First-principles data

r2SCAN run on RhPt (I41/amd) finished: L* value = 92, CIE a* = 0.00, CIELAB yellow-blue coordinate b* = 3, CIELAB chroma = 3
r2SCAN+rVV10 run on rhombohedral Sc₃CF₃ (R3̄, No. 148) finished: DOS at the Fermi level = 0.48 per eV per atom
r2SCAN run on K2InCl5·H2O (Pnma) finished: energy above the ground-state hull = 0.0 meV per atom, cohesive energy E_c = 3.30 eV per atom, theoretical density = 2.56 g/cm^3
r2SCAN+rVV10 run on monoclinic TlIn₂PaBr₈ (P2/m, No. 10) finished: ΔE_f = -1.15 eV per atom
r2SCAN+rVV10 run on cubic CaLa₃Sb₄ (Pm3̄m, No. 221) finished: absorption cross section per unit volume of a small sphere in water from 400 to 700 nm = 12 μm²/μm³, absorption cross section per unit volume of a small sphere in water from 700 to 1350 nm = 9.8 μm²/μm³
HSE06 run on CuSc6S4 (Cmcm) finished: calculated band gap = 0.00 eV
r2SCAN run on tetragonal ordered CaIrGe₀.₅Si₀.₅ (P4mm, No. 99) finished: absorption cross section per unit volume of a small sphere in water from 400 to 700 nm = 20 μm²/μm³, absorption cross section per unit volume of a small sphere in water from 700 to 1350 nm = 4.9 μm²/μm³
r2SCAN run on monoclinic SrLaCuGaO₅ (Cc, No. 9) finished: B_0 = 120 GPa
r2SCAN run on Cu3Sn (Cmcm), 119Sn Mössbauer spectrum finished: mean IS (vs. CaSnO₃ or SnO₂) = 1.60 mm/s
r2SCAN run on cubic Sr₂RhHfO₆ (Fm3̄m, No. 225) finished: magnetic moment per atom = 0.10 μB per atom
r2SCAN run on rhombohedral BaRu(BO₃)₂ (R3̄c, No. 167), Mössbauer signal from 99Ru nuclei finished: Ru isomer shift δ (vs. Ru metal) = -0.30 mm/s, signed quadrupole coupling constant (QCC) of Ru = -1.63 mm/s, ruthenium electric field gradient (V_zz) = -21.0 ×10²¹ V/m², Ru-site field-gradient asymmetry parameter = 0.00
r2SCAN+rVV10 run on monoclinic C₁₈H₈F₂S₂ (P2₁/c, No. 14) finished: effective mass of electrons = 4.70 m_0
r2SCAN run on monoclinic ordered Na₁.₅Li₀.₅ZrSe₃ (C2/m, No. 12) finished: electron effective mass m_e* along the b direction = 0.55 m_0, effective mass of electrons at an angle of 14° to [101] = 0.64 m_0, effective mass of electrons at an angle of 11° to [101̄] = 1.5 m_0
r2SCAN+U run on NiGeTeO6 (P-31c) finished: O NQCC (absolute value) = 7.65 MHz, highest zero-field quadrupole resonance frequency of the O nuclei = 2.17 MHz
r2SCAN+rVV10 run on hexagonal BaCuAs (P6₃/mmc, No. 194) finished: Ba 5p electron count per atom (filled states) = 6.0, occupied Ba 5p band centre relative to E_F = -13.78 eV, Cu 3d electron count per atom (filled states) = 9.8, occupied Cu 3d band centre relative to E_F = -3.04 eV, As 4s electron count per atom (filled states) = 1.8, occupied As 4s band centre relative to E_F = -10.70 eV
r2SCAN run on tetragonal Mn₅SiB₂ (I4/mcm, No. 140) finished: magnetic moment per atom = 1.21 μB per atom; vs measured: saturation moment per atom 0.7664 μB (polycrystal, 5 K, SQUID magnetometry)